Calculated properties

1. orthorhombic Hf₂BiLiO₆ in Pmc2₁: r2SCAN meta-GGA density ρ 8.78 g/cm³, decomposition energy ΔEd (compound minus competing phases) 34 meV per atom, cohesive energy (E_coh) 6.26 eV atom⁻¹
2. orthorhombic YNaCl₄ in Imma: r²SCAN+rVV10 density ρ 2.62 g/cm³, decomposition energy ΔEd (compound minus competing phases) 22 meV per atom, cohesive energy (E_coh) 4.29 eV atom⁻¹
3. orthorhombic Co₂Sr₂O₅ in Pmc2₁: r²SCAN+U+rVV10 formation energy per atom -2.10 eV atom⁻¹
4. Be4BP in I41/amd: HSE06 hybrid DFT calculated band-gap energy 0.13 eV
5. V2MoN3 in R-3m: GGA-PBE cell volume per atom 9.1 Å³ per atom
6. tetragonal IrCoMnSi in P4₂/mmc: r2SCAN meta-GGA density ρ 11.21 g/cm³, decomposition energy ΔEd (compound minus competing phases) 38 meV per atom, cohesive energy (E_coh) 5.47 eV atom⁻¹, density of states at the Fermi level 0.19 per eV per atom
7. triclinic Mn₂NiSbO₆ in P1: r²SCAN+U cell volume per atom 10.9 Å³ per atom
8. tetragonal Pt₂U₄C₃ in P4/mmm: GGA-PBE formation energy per atom -0.30 eV atom⁻¹
9. trigonal Si₄HBr in P3m1: optB86b-vdW net magnetic moment μ 0.00 μB/atom
10. rhombohedral BaRbF₃ in R3c: HSE06 hybrid DFT calculated band-gap energy 7.57 eV
11. cubic Laves phase Pt₂Gd: GGA-PBE formation energy per atom -1.09 eV atom⁻¹; vs experiment: formation enthalpy -299.9 kJ/mol (powder, direct synthesis calorimetry)
12. cubic Al₂GdLi in Fm3̄m: r2SCAN meta-GGA density ρ 4.44 g/cm³, cohesive energy (E_coh) 3.42 eV atom⁻¹, density of states at the Fermi level 0.22 per eV per atom
13. LaCu3Hf4O12 in Im-3: r2SCAN meta-GGA cell volume per atom 11.8 Å³ per atom
14. tetragonal BiLaOSe₂ in P4/nmm: HSE06 hybrid DFT calculated minimum vertical gap between the valence and conduction bands 1.02 eV
15. monoclinic Cr₂Na₂O₇ in C2: GGA-PBE net magnetic moment μ 0.00 μB/atom
16. orthorhombic Cu₂OCl₂ in Fddd: r²SCAN+rVV10 transport spin polarization for the optimal current direction 0.0 %, max. AM spin splitting 0.00 eV, mean altermagnetic spin-splitting energy ⟨ΔE⟩ 0.000 eV, E(lowest non-altermagnetic order) − E(lowest altermagnetic order) -7.0 meV per magnetic atom